Computed values

| Compound | Space group | Case | Functional | Remark | Mean atomic volume [Å3/atom] | observed |
|---|---|---|---|---|---|---|
| monoclinic GaAl2N2P | No. 4 | - | r²SCAN | - | 13 | - |
| vacancy-ordered double perovskite rubidium hexachlorotitanate(IV) | - | - | GGA-PBEsol | - | 27 | volume 27.13 Å³/atom (diffraction) |
| tetragonal Co4Ga3Ge | No. 123 | - | HSE12s | doubtful | 15 | - |
| monoclinic KInS | No. 11 | (001) plane strained biaxially by +3% | r²SCAN | - | 32 | - |
| tetragonal SrCaLa2Pt | No. 123 | - | HSE06 | - | 40 | - |
| orthorhombic NaInH4 | No. 63 | - | GGA-PBEsol | - | 15 | - |
| monoclinic K2Na3H5 | No. 12 | - | PET-MAD-S 1.6 (machine-learned potential) | - | 17 | - |
| tetragonal HfCoCuSi2 | No. 119 | - | TM | - | 13 | - |
| orthorhombic HfTiGe | No. 46 | - | r²SCAN | - | 18 | - |
| trigonal SnTi2Te6 | No. 162 | - | r2SCAN+rVV10 | - | 29 | - |
| rhombohedral Hg4CdSeTe4 | No. 160 | - | N12 | - | 34 | - |
| As2Se3 | P-3m1 | - | rev-vdW-DF2 | - | 24 | As2Se3 (P21/c): volume 25.93 Å³/atom (diffraction) |
| BaMoO4 | P21/m | - | LDA | - | 16 | BaMoO4 (I41/a): volume 16.67 Å³/atom (298 K, diffraction) |
| triclinic NaLiNi2O4 | No. 2 | - | GGA-PBEsol | - | 9 | - |
| trigonal TlInMo2O8 | No. 164 | - | r²SCAN | - | 18 | - |
| orthorhombic Cd3SSe2 | No. 36 | - | Stillinger-Weber (force field) | - | 27 | - |